Q: What does HSE12 give for the (11-20) surface plane of HfZnN2 [P3m1, No. 156] (8.1 Å thin film)?
A: The ionization energy is 5.1 eV.

Task: estimate the r²SCAN result for a neutral N vacancy in Ca3N [P63/mcm] (24-atom cell).
Answer: mean outward shift of the defect site's first shell of neighbours 0.192 Å and largest shift of a host atom 0.193 Å

Q: What does r2SCAN+SOC give for TaHfSi [P4/mbm, No. 127]?
A: The formation energy is -0.7 eV/atom.

Q: What does PET-OMat-S (machine-learned potential) give for Cu_Ga (site 2 of 2) in monoclinic Ga2Se3 (1 out of 12)?
A: The substitution energy is 1.9 eV.

Q: What does LDA give for the (0001) surface plane of InPd3 [P63/mmc, No. 194] (11.3 Å thin film) (remark: doubtful)?
A: The density of states within about 0.2 eV of the Fermi level is 0.734 states/eV per atom.

Task: estimate the mBEEF result for a (001) film of Al2CoHf (thickness t ≈ 13 Å (ordered-cell indices), Sn substitution at the outermost Al sites).
Answer: density of states within about 0.2 eV of the Fermi level 0.673 states/eV per atom

Q: What does AM05 give for the (11-20) surface plane of CuNaBrI [P3m1, No. 156] (10.8 Å thin film)?
A: The ionization energy is 4.3 eV.

Task: estimate the r²SCAN result for orthorhombic InLaO3.
Answer: lattice constant a 5.950 Å, lattice constant b 8.250 Å and lattice constant c 5.735 Å
Experiment gives it a = 5.92, b = 8.2, c = 5.71 Å (polycrystal, 95% dense, powder X-ray diffraction, on the paper's own axes).

Q: What does r²SCAN give for In_Pt (q = 0) in InPtRh2 [I4/mmm, No. 139] (32-atom host supercell)?
A: The mean outward shift of the defect site's first shell of neighbours is 0.035 Å and the largest shift of a host atom is 0.081 Å.

Q: What does HSE06 give for Pb3Sn [I-42d, No. 122] (remark: doubtful: the cell and its end members may not have kept one structure)?
A: The energy of mixing from Sn and Pb in the I41/amd structure is 2.932 meV/atom.

Task: estimate the HSE06 result for the (311) surface plane of L12-ordered CuAu3 (3.6 Å thin film) (remark: doubtful).
Answer: density of states within about 0.2 eV of the Fermi level 0.227 states/eV per atom

Task: estimate the PBEsol result for Pd_Zn (q = 0) (site 3 of 3) in Ga3Zn4PdLa2 [P-4m2, No. 115] (relative to the pure elements, supercell of 30 atoms).
Answer: formation energy -0.4 eV

Q: What does HSE06 give for InZnAg2 [I4/mmm, No. 139]?
A: The density of states within about 0.2 eV of the Fermi level is 0.247 states/eV per atom and the mean Fermi velocity is 12.40 10⁵ m/s.

Task: estimate the PET-MAD-S 1.6 (machine-learned potential) result for the (001) surface plane of BiIrTe [P213, No. 198] (9.8 Å thin film).
Answer: surface energy 1.0 J/m2

Task: estimate the r2SCAN+D3(BJ) result for a neutral O interstitial in Ga3AlN4 [Fmm2] (32-atom cell, from the pure elements).
Answer: formation energy 1.7 eV

Task: estimate the HSE06 result for the (10-10) surface plane of Au3Mg4As [R-3m, No. 166] (5.3 Å thin film).
Answer: density of states within about 0.2 eV of the Fermi level 0.236 states/eV per atom

Task: estimate the r²SCAN result for TiZrHf4N6 [P3, No. 143].
Answer: lattice constant a 5.406 Å and lattice constant c 5.394 Å

Q: What does HSE06+D3(BJ) give for Ge_Ga in GaI2 [C2/m, No. 12] (1 out of 8) (remark: doubtful)?
A: The substitution energy is 1.8 eV.

Task: estimate the WC result for a neutral La-on-Ba antisite in BaLa2Se3 [P-3m1] (24-atom cell, from the pure elements) (remark: doubtful: it includes the strain energy of another functional's geometry).
Answer: formation energy 0.7 eV

Q: What does PBEsol give for the (110) surface plane of GaNi2Sc4Ge4 [C2/m, No. 12] (7.6 Å thin film)?
A: The surface energy is 1.8 J/m2.

Q: What does BLYP give for the (110) surface plane of CrWNb2C2 [P4mm, No. 99] (8.9 Å thin film) (remark: doubtful: it includes the strain energy of another functional's geometry)?
A: The surface energy is 1.7 J/m2.

Q: What does r²SCAN give for V_Ir (q = 0) in AgIrBa2C [P4/mmm, No. 123] (30-atom host supercell)?
A: The mean outward shift of the defect site's first shell of neighbours is 0.430 Å and the largest shift of a host atom is 0.598 Å.

Task: estimate the r²SCAN result for the (001) surface plane of rock-salt CeO (7.4 Å thin film).
Answer: surface energy 1.2 J/m2

Q: What does rVV10 give for VTeSe4 [P-1, No. 2]?
A: The density of states within about 0.4 eV of the Fermi level is 0.440 states/eV per atom, the shear modulus (Hill average) is 11.76 GPa, the Young's modulus (Hill average) is 30.55 GPa and the Poisson's ratio (Hill average) is 0.298.